Calculated properties

formula; space group; case; theory; remark; CBM depth below vacuum [eV]; observed
beta-AlGaO3; -; (100) facet, d_slab = 5.2 Å; revPBE; -; 4.32; -
beta-trisilicon tetranitride; -; (0001) facet, d_slab = 7.3 Å; TPSS; -; 3.71; Si3N4 (amorphous): electron affinity = 2 eV
WMoSeTe3; Pm; sheet, 2 layers; DFT-LDA; doubtful; 4.38; -
MgCdS2; R3m; (11-20) surface, 8.1 Å film; HSE06@PBE; -; 3.59; -
wurtzite CdSe; P63mc; (11-20) surface, 8.6 Å film; PBE0@PBE; -; 3.72; CdSe (wurtzite, P63mc): electron affinity = 4.95 eV (300 K)
S2Se2TeZn5; No. 44; (100) facet, d_slab = 8.0 Å; DFT (PBEsol); -; 3.73; -
BiSb5Te9; No. 8; atomically thin sheet, layer count 2; PBE+D3(BJ); -; 4.29; -
wurtzite cadmium(II) sulfide; No. 186; (11-20) facet, d_slab = 12.6 Å; r2SCAN meta-GGA; -; 4.25; CdS (P63mc): electron affinity = 4.5 eV (n-type)
AlO6ScY2; No. 187; (11-20) facet, d_slab = 3.5 Å; DFT-LDA; -; 2.72; -
BrFN2Ti2; No. 25; atomically thin sheet, layer count 2; PBE+D3(BJ); doubtful; 6.37; -
rock-salt magnesium sulphide; -; (001) facet, d_slab = 15.7 Å; DFT (PBE); -; 2.73; -
HgTe2Zn; No. 160; (11-20) facet, d_slab = 8.9 Å; WC; -; 3.97; -
CdHgZnS3; Imm2; (010) surface, 5.9 Å film; PBE+D3(BJ); -; 4.11; -
CuPt-ordered AsGa2P; -; (11-20) facet, d_slab = 4.0 Å; RPBE; -; 3.25; -
MoS4Se2W2; No. 8; atomically thin sheet, 1 ML; DFT (PBE); -; 3.78; -
monoclinic ClKO3; -; (010) facet, d_slab = 11.2 Å; r2SCAN meta-GGA; -; 1.28; -
AsIn3Sb2; No. 119; (100) facet, d_slab = 6.8 Å; WC; -; 4.39; -
calcium bromide chloride; No. 10; (110) facet, d_slab = 7.1 Å; r2SCAN meta-GGA; -; 2.09; -
wurtzite indium(III) arsenide; No. 186; (11-20) facet, d_slab = 8.6 Å; r2SCAN meta-GGA; -; 3.95; InAs (F-43m): electron affinity = 4.9 eV
AlTaN2O; Cc; (010) surface, 6.1 Å film; DFT (PBE); -; 3.72; -
Ag3CsS2; No. 12; (100) facet, d_slab = 7.3 Å; DFT-LDA; -; 3.33; -
LaO8Si2Ta; No. 119; (100) facet, d_slab = 6.9 Å; DFT (PBEsol); -; 4.07; -
STeW; No. 12; atomically thin sheet, layer count 2; PBE+D3(BJ); -; 3.69; -
BiSSbTe2; -; atomically thin sheet; DFT (PBE); -; 4.44; -
SC16 gallium(III) arsenide; No. 205; (001) facet, d_slab = 10.6 Å; DFT (PBE); -; 4.23; GaAs (F-43m): electron affinity = 4.07 eV (300 K)
MoSe4W; No. 59; atomically thin sheet, layer count 2; DFT (PBE); -; 3.84; -
MgO3Pb; No. 161; (11-20) facet, d_slab = 10.8 Å; DFT (PBEsol); -; 6.09; -
ullmannite-type PdSSb; -; (001) facet, d_slab = 12.5 Å; r2SCAN meta-GGA; -; 4.90; -
In2SSe; No. 156; atomically thin sheet, layer count 3; PBE+D3(BJ); doubtful; 4.85; -
TaNbSe2S2I4; -; sheet; r2SCAN meta-GGA; -; 3.66; -
titania; No. 62; (010) facet, d_slab = 5.7 Å; DFT (PBEsol); -; 4.52; TiO2 (rutile, P42/mnm): electron affinity = 4 eV (single crystal, derived from Au barrier height, assuming effective mass 9 m0, Au Schottky barrier)
LiSbTe2; No. 164; (11-20) facet, d_slab = 8.5 Å; DFT (PBEsol); -; 4.13; -